DFT results

## BeZnSTe in R3m, (11-20) surface, 3.9 Å film
HSE06@PBE results
calculated smallest direct gap: 4.182 eV

## SnGeSe2 in Pmc21
rSCAN results
calculated smallest direct gap: 1.189 eV

## rhombohedral ordered Cd0.8Hg0.2S in R3m, rhombohedral
DFT-PBE results
calculated smallest direct gap: 0.525 eV

## monoclinic gallium(III) oxide, (1 0 0)-oriented surface, film thickness 12.1 Å
PBE+D4 results
calculated smallest direct gap: 1.990 eV
lab value: bulk Ga2O3 (β, C2/m): smallest direct gap 4.9 eV (ARPES)

## WZ aluminum arsenide, (10-10)-oriented surface, film thickness 6.9 Å
DFT-HSE06 results
calculated smallest direct gap: 2.522 eV
lab value: bulk AlAs (zincblende, F-43m): smallest direct gap 3.02 eV (300 K, earlier measurement quoted from literature)

## monoclinic SnSSe in C2/m, monoclinic, two-dimensional (2D) nanosheet, 2-layer slab
PBE0@PBE results
calculated smallest direct gap: 2.436 eV

## tetragonal PbMgO2 in P4/nmm, tetragonal, (1 0 0)-oriented surface, film thickness 4.0 Å
DFT-PBEsol results
calculated smallest direct gap: 1.864 eV

## Bi2SeTe2 in R3m, sheet, 2 layers
DFT-HSE06 results
calculated smallest direct gap: 0.919 eV
lab value: bulk Bi2SeTe2 (R-3m): band gap 0.29 eV (maximum of Bi2Te3-Bi2Se3 alloy series, near this composition)

## quartz (silicon dioxide) in P3_121, trigonal, (0001)-oriented surface, film thickness 9.1 Å
PBE+D3(BJ) results
calculated smallest direct gap: 3.741 eV
lab value: bulk SiO2 (P42/mnm): optical gap 8.75 eV (single crystal, 290 K, optical absorption threshold)

## Ge in P43212, (001) surface, 10.5 Å film, hydrogen-capped
HSE06@PBE results
calculated smallest direct gap: 1.846 eV

## 1T-HfS2 in P-3m1, sheet, 2 layers
vdW-DF-cx results
calculated smallest direct gap: 1.936 eV

## cubic BaF2 in Fm-3m, (111) surface, 7.2 Å film
DFT-HSE06 results
calculated smallest direct gap: 7.740 eV
lab value: bulk BaF2 (Fm-3m): smallest direct gap 11.0 eV (far-UV reflectance)